First-principles data

[hybrid DFT (HSE06)] cubic K2O3Pb2 (space group I213): calculated widest band gap in the vicinity of the Fermi level = 2.367 eV, calculated energy gap between occupied and unoccupied states = 2.367 eV
[DFT (r2SCAN)] triclinic ordered InAs0.5Sb0.5 (space group P1), neutral vacant antimony site (Va(Sb)) (site 2 of 2), 32-atom cell: calculated widest band gap in the vicinity of the Fermi level = 0.545 eV, calculated energy gap between occupied and unoccupied states = 0.000 eV; vs observed: InAs0.5Sb0.5 (alloy, zinc blende, F-43m): band gap = 0.11 eV (film, 5 K, magneto-infrared transmission)
[SCAN] stannite-type copper cadmium tin selenide, copper-site palladium (Pd(Cu)), 25% Pd: calculated widest band gap in the vicinity of the Fermi level = 0.572 eV, calculated energy gap between occupied and unoccupied states = 0.000 eV; vs observed: undoped Cu2CdSnSe4 (stannite, I-42m): band gap = 0.9 eV (298 K)
[PBE0] orthorhombic CN (space group Pnnm), carbon-site selenium (Se(C)), 6.25% Se: calculated widest band gap in the vicinity of the Fermi level = 3.247 eV, calculated energy gap between occupied and unoccupied states = 3.247 eV
[hybrid DFT (HSE06)] M'-lutetium orthotantalate (space group P2/c), lutetium-site cerium (Ce(Lu)), 1 in 4: calculated widest band gap in the vicinity of the Fermi level = 3.034 eV, calculated energy gap between occupied and unoccupied states = 2.498 eV, total spin moment per cell = 1 μ_B, maximum site-projected spin moment = 0.963 μ_B
[hybrid DFT (HSE06)] orthorhombic ordered Li2MgSi0.5Ge0.5 (space group Cmm2): calculated widest band gap in the vicinity of the Fermi level = 0.352 eV, calculated energy gap between occupied and unoccupied states = 0.352 eV
[HSEsol] PbCo2F6 (space group P-31m), neutral O interstitial, 27-atom cell (remark: doubtful): calculated widest band gap in the vicinity of the Fermi level = 2.002 eV
[HLE16] CdZn3STe3 (space group Pm), neutral S vacancy (next to 2 Cd and 2 Zn), 32-atom cell: calculated widest band gap in the vicinity of the Fermi level = 1.552 eV, calculated energy gap between occupied and unoccupied states = 1.552 eV
[Hartree-Fock] PrTlMo2O8 (space group P4/nnc), W substituting for Mo, 1 in 4 (remark: doubtful): calculated widest band gap in the vicinity of the Fermi level = 11.03 eV, calculated energy gap between occupied and unoccupied states = 11.03 eV
[AM05] cubic boron monoarsenide (space group F-43m), boron-site antimony (Sb(B)), 1 in 27: calculated widest band gap in the vicinity of the Fermi level = 0.695 eV, calculated energy gap between occupied and unoccupied states = 0.000 eV; vs observed: undoped BAs (zincblende, F-43m): band gap = 1.83 eV (single crystal, UV-Vis transmission)
[DFT (PBEsol)] monoclinic HgI4SnTl2 (space group C2/m), thallium-site magnesium (Mg(Tl)), 25% Mg (remark: doubtful: the cells may differ in a second way, such as a distortion that only some of them made, so their differences needn't come from the stated change): calculated widest band gap in the vicinity of the Fermi level = 1.365 eV, calculated energy gap between occupied and unoccupied states = 0.015 eV
[CAM-B3LYP] Mg2Cd4Se3Te3 (space group Cm): calculated widest band gap in the vicinity of the Fermi level = 3.889 eV, calculated energy gap between occupied and unoccupied states = 3.889 eV
[PBE0] tetragonal Al2GeSe (space group I-42d), selenium-site sulfur (S(Se)), 1 in 10: calculated widest band gap in the vicinity of the Fermi level = 2.458 eV, calculated energy gap between occupied and unoccupied states = 2.458 eV
[DFT (LDA)] NaHCN2 (space group Pbcm), neutral N-on-C antisite, 40-atom cell (remark: doubtful): calculated widest band gap in the vicinity of the Fermi level = 1.559 eV
[DD-RSH-CAM+SOC] orthorhombic AuCsTe (space group Pmma): calculated widest band gap in the vicinity of the Fermi level = 2.381 eV, calculated energy gap between occupied and unoccupied states = 2.381 eV
[hybrid DFT (HSE06)] tetragonal AgAlS4Si (space group I-4), aluminum-site zinc (Zn(Al)), 1 in 5: calculated widest band gap in the vicinity of the Fermi level = 3.841 eV, calculated energy gap between occupied and unoccupied states = 0.000 eV, total spin moment per cell = 0.996 μ_B, maximum site-projected spin moment = 0.054 μ_B